| Crystal | Space group | System | Method | Remark | Result | observed |
|---|---|---|---|---|---|---|
| BaSrIr2Ge6 | Amm2 | - | DFT (PBEsol) | - | average volume per atom 20.3 Å3/atom | - |
| orthorhombic ordered BaS0.2Se0.8 | Immm, #71 | +1.6% uniaxial strain along [010] | DFT (LDA) | - | energy relative to the unstrained structure 2.797 meV/atom; stress along the uniaxial loading direction (positive for tension) 1.621 GPa | - |
| tau-MnAl | - | +1% uniaxial strain along [100], other dimensions held | DFT (PBEsol) | - | lowest zone-center optical phonon frequency (negative if imaginary) 292.7 cm⁻¹ | - |
| 211 MAX phase Ta2AlC | - | - | DFT (r2SCAN) | - | ab-plane electron-phonon resistivity at 300 K 9.912 μΩ·cm; e-ph resistivity at 300 K (I ∥ c) 53.67 μΩ·cm; electron-phonon coupling constant λ 0.320; electron mean free path at 300 K 10.65 nm | resistivity = 23 μΩ cm (273 K) |
| monoclinic K4AuI2Cl | P2/m, #10 | - | r2SCAN+D3(BJ)-ATM+SOC | - | E_f -1.53 eV per atom | - |
| rhombohedral InAl2BP4 | R3m, #160 | at 16 GPa | hybrid DFT (HSE06) | - | calculated bandgap 0.25 eV | - |
| cubic palladium silver antimonide Pd2AgSb | Fm-3m, #225 | - | hybrid DFT (HSE06) | - | lowest zone-center optical phonon frequency (negative if imaginary) 110.6 cm⁻¹ | - |
| trigonal Ti3S2Se4 | P-3m1, #164 | - | DFT (LDA) | - | elastic constant C33 73.56 GPa; elastic constant C44 24.67 GPa; polycrystalline Poisson's ratio ν (Hill average) 0.223 | - |
| Pd3Ag | Cmmm | - | N12 | - | DOS near EF (about ±0.2 eV) 1.131 states/eV per atom; Fermi-surface average of vF 3.240 10⁵ m/s | - |
| NaPtPS2O2 | Ima2 | - | r2SCAN+D3(BJ)-ATM | - | hole conductivity effective mass (directional harmonic mean) 2.643 m_0; highest Γ-point phonon frequency of the simulation cell 1043 cm⁻¹ | - |
| In2GaN3 | P3m1 | - | DFT (PBEsol) | - | E_f -0.12 eV per atom | - |
| hexagonal MgRh5 intermetallic | P-62m, #189 | +2% biaxial strain in the (0001) plane | N12 | - | average volume per atom 14.4 Å3/atom | - |
| rhombohedral cesium sodium bismuth fluoride CsNa2BiF6 | R3, #146 | - | DFT (r2SCAN) | - | effective mass of electrons 0.86 m_0 | - |
| monoclinic Sr4AsSbBr2 | P2/m, #10 | - | DFT (PBEsol) | - | calculated bandgap 0.93 eV | - |
| SrAgLiGe2 | I-4m2 | on the lattice of SrAgCuGe2 | DFT (PBEsol) | - | DOS near EF (about ±0.2 eV) 0.338 states/eV per atom | - |
| tetragonal NbSi4C5 | I-4, #82 | - | WC | - | average volume per atom 11.1 Å3/atom | - |
| rhombohedral Ru | R-3m, #166 | - | hybrid DFT (HSE06) | - | average volume per atom 13.2 Å3/atom | Ru (P63/mmc): volume = 13.55 Å³/atom (diffraction) |
| CdZn4S2Te3 | R3m | -1.6% biaxial strain in the (10-10) plane | DFT (PBEsol) | without LO-TO splitting | top zone-centre optical mode 327 cm⁻¹ | - |
| hexagonal cadmium copper silicide CdCu6Si | P-6m2, #187 | - | AM05 | - | average volume per atom 12.4 Å3/atom | - |
| rhombohedral ZnCN2 | R-3m, #166 | - | DFT (PBEsol) | - | average volume per atom 10.5 Å3/atom | ZnCN2 (I-42d): volume = 13.16 Å³/atom (293 K, diffraction) |
| rhombohedral sodium radium phosphide Na4RaP2 | R-3m, #166 | - | hybrid DFT (HSE06) | - | calculated direct gap Eg,dir 1.355 eV | - |
| rhombohedral Ga4AlPSb4 | R3m, #160 | - | DFT (r2SCAN) | - | average volume per atom 27.2 Å3/atom | - |
| LaNi3Ag2 | Cmmm | on the lattice of LaNi3Cu2 | r2SCAN+rVV10 | - | calculated bandgap 0.00 eV | - |
| SrLaCu2As2 | P-3m1 | on the lattice of SrLaPt2As2 | vdW-DF3-opt2 | - | DOS near EF (about ±0.2 eV) 0.357 states/eV per atom | - |
| tetragonal Er2SbO2 | I4/mmm, #139 | - | SevenNet-l3i5 (machine-learned potential) | without LO-TO splitting | top zone-centre optical mode 523 cm⁻¹ | - |
| cubic ruthenium silicide Ru2Si | Fm-3m, #225 | at 12 GPa | hybrid DFT (HSE06) | - | average volume per atom 13.7 Å3/atom | - |
| hexagonal ZrPdAl intermetallic | P63/mmc, #194 | on the lattice of ZrNiAl | hybrid DFT (HSE06) | - | DOS near EF (about ±0.2 eV) 0.314 states/eV per atom | - |
| tetragonal Hf2Sn intermetallic | I4/mmm, #139 | on the lattice of Ti2Sn | DFT (r2SCAN) | without LO-TO splitting | top zone-centre optical mode 199 cm⁻¹ | - |
| ZnLaPtAu | R3m | - | PET-MAD-S 1.6 (machine-learned potential) | - | bulk modulus 90 GPa | - |
| monoclinic iron gallium carbide Fe2GaC | C2/m, #12 | - | PET-OMat-S (machine-learned potential) | not the ground state | E_f -0.04 eV per atom | - |
| tetragonal ruthenium zinc silicide Ru6ZnSi | P4/mmm, #123 | on the lattice of Fe6ZnSi | hybrid DFT (HSE06) | without LO-TO splitting | top zone-centre optical mode 327 cm⁻¹ | - |
| 2H-MoTe2 | P63/mmc | +4.5% shear strain between [1-100] and [0001] | evGW0@PBEsol | - | calculated bandgap 0.98 eV | unstrained MoTe2 (P63/mmc): band gap = 1.0 eV (single crystal, resistivity versus temperature) |